| Crystal | Symmetry | System | Functional | Remark | Result | experimental value |
|---|---|---|---|---|---|---|
| Cd4S3Se | Pmm2 | -0.8% biaxial strain in the (001) plane | MACE-MPA-0 (machine-learned potential) | without LO-TO splitting | highest zone-center phonon 265 cm-1 | - |
| tetragonal AlCu | P4/mmm | +2.25% biaxial strain in (001), no Poisson relaxation | GGA-PBEsol | doubtful | energy relative to the unstrained cell 10.35 meV/atom | - |
| cubic YPb₃ | Pm-3m | - | r2SCAN meta-GGA | doubtful | density of states within about 0.2 eV of the Fermi level 0.513 states/eV per atom; mean Fermi velocity 6.388 10⁵ m/s | - |
| cubic lead metastannate | Pm-3m | pressure: 10 GPa | HSE06@PBE | - | calculated band gap 3.66 eV | PbSnO3 (Fd-3m) at ambient pressure: band gap = 2.8 eV (powder, UV-vis diffuse reflectance) |
| tetragonal NbRhCo₂ | P4/mmm | - | GGA-PBEsol | - | volume 12.5 Å³/atom | - |
| hexagonal tin antimonide | P-6m2 | - | GGA-PBEsol | - | volume 26.4 Å³/atom | SnSb (Fm-3m): volume = 28.79 Å³/atom (diffraction) |
| cubic cesium magnesium fluoride | Pm-3m | under biaxial strain of +0.8% in the (001) plane | HSE06@PBE | - | calculated smallest direct gap 9.060 eV | - |
| anti-Ruddlesden-Popper Sr₄Sb₂O | I4/mmm | - | SCAN | - | volume 30.6 Å³/atom | - |
| Ga3NP2 | P3m1 | - | PET-MAD-S 1.6 (machine-learned potential) | - | volume 17.2 Å³/atom | - |
| tetragonal ZrSnSe₄ | P-4m2 | - | GGA-PBEsol | - | density of states within about 0.2 eV of the Fermi level 0.205 states/eV per atom | - |
| monoclinic La₃YO₆ | Cm | under biaxial strain of -2% in the (001) plane | GGA-PBEsol | - | electron effective mass 1.22 m_e | - |
| tetragonal CsYV₂O₆ | P4/mmm | - | PET-OMat-S (machine-learned potential) | - | volume 12.3 Å³/atom | - |
| BaCaTi2O6 | Fm-3m | on the lattice of BaSrTi2O6 | GGA-PBE | doubtful | hole mass (harmonic mean over directions) 1.132 m_e | - |
| rhombohedral InGaAl₂O₆ | R32 | R32 atomic arrangement with 0% mixed pairs | GGA-PBEsol | - | energy relative to the R3 order 1.360 meV/atom | - |
| tetragonal PbNaO₂ | P4/mmm | - | GGA-PBEsol | - | bulk modulus 104 GPa | - |
| LuPrSn6 | P4/mmm | -0.8% biaxial strain in the (001) plane | GGA-PBE | - | lattice constant a 4.705 Å; lattice constant c 9.464 Å; density 8.149 g/cm³; mean distance to the nearest neighbour 3.306 Å; shortest distance from Sn to its first shell of neighbours 3.300 Å; longest distance from Sn to its first shell of neighbours 3.374 Å | - |
| FeSi-type ruthenium monosilicide | - | under biaxial strain of +2% in the (001) plane | HSE06 hybrid DFT | doubtful: the step to a band edge, which was taken from another method's bands, may not hold here | calculated smallest direct gap 0.605 eV | unstrained RuSi (P213): band gap = 0.31 eV (activated resistivity) |
| PtNiRuSi6 | Imm2 | - | PET-OMat-S (machine-learned potential) | - | formation energy -0.40 eV/atom | - |
| SrAl2Si2 | P-3m1 | +3% biaxial strain in the (0001) plane | GGA-PBE | - | lattice constant a 4.333 Å; lattice constant c 7.309 Å; density 2.763 g/cm³; mean distance to the nearest neighbour 2.711 Å; shortest distance from Sr to its first shell of neighbours 3.216 Å; longest distance from Sr to its first shell of neighbours 3.216 Å | unstrained SrAl2Si2 (trigonal CaAl2Si2-type, P-3m1): a = 4.19, c = 7.429 Å (powder XRD) |
| trigonal Cd₃Pb₃S₅Se | P3m1 | - | MACE-MPA-0 (machine-learned potential) | - | formation energy -0.50 eV/atom | - |
| NiPS3 | C2/m | +1% biaxial strain in the (001) plane | DFT-LDA | - | largest spin moment on one atom 0.995 μB | unstrained NiPS3 (monoclinic layered honeycomb, C2/m): ordered moment = 1.05 μB (for Ni, quoted from earlier experiment) |
| orthorhombic bismuth tantalate | Pbcn | - | GGA-PBE | - | volume 14.6 Å³/atom | BiTaO4 (Pnna): volume = 13.72 Å³/atom (diffraction) |
| NbW | R-3m | at 12 GPa | GGA-PBE | - | density of states within about 0.2 eV of the Fermi level 1.118 states/eV per atom; enthalpy relative to the Cmmm structure 501.7 meV/atom | - |
| trigonal Zn₆SSe₄Te | P3m1 | - | MACE-MPA-0 (machine-learned potential) | - | shear modulus (Hill average) 23.87 GPa; Young's modulus (Hill average) 62.57 GPa; elastic constant C11 88.02 GPa; elastic constant C12 42.23 GPa; elastic constant C13 31.90 GPa; elastic constant C33 107.6 GPa | - |
| cubic Ta₂MoHg | Fm-3m | pressure: 12 GPa | GGA-PBEsol | - | lattice constant a 6.431 Å; density 16.45 g/cm³; mean distance to the nearest neighbour 2.785 Å; shortest distance from Ta to its first shell of neighbours 2.785 Å; longest distance from Ta to its first shell of neighbours 2.785 Å; change in volume -4.948 % | - |
| LiCl | F-43m | - | GGA-PBE | - | volume 21.0 Å³/atom | LiCl (Fm-3m): volume = 17.00 Å³/atom (diffraction) |
| trigonal Al₂NP | P3m1 | - | PET-OMAD-S (machine-learned potential) | - | elastic constant C11 160.4 GPa; elastic constant C12 85.33 GPa; elastic constant C13 84.90 GPa; elastic constant C33 212.1 GPa; elastic constant C44 -1.81 GPa | - |
| rock-salt yttrium monosulfide | - | - | GGA-PBEsol | - | density of states within about 0.2 eV of the Fermi level 0.437 states/eV per atom; mean Fermi velocity 9.024 10⁵ m/s; melting point 2553 K | melting point = 2313 K |
| monoclinic Pb₂YInTe₅ | P2₁ | - | HSE06@PBE | - | calculated smallest direct gap 1.711 eV | - |
| tetragonal PdNiGe | P4/nmm | under biaxial strain of -1.5% in the (001) plane | GGA-PBEsol | - | volume 13.1 Å³/atom | - |
| monoclinic Ag₂Cu₃InSn₂ | Pm | - | r2SCAN meta-GGA | - | shortest distance from Cu to its first shell of neighbours 2.498 Å; longest distance from Cu to its first shell of neighbours 2.927 Å | - |
| Ga2AlBN4 | Pm | - | GGA-PBEsol | - | volume 9.7 Å³/atom | - |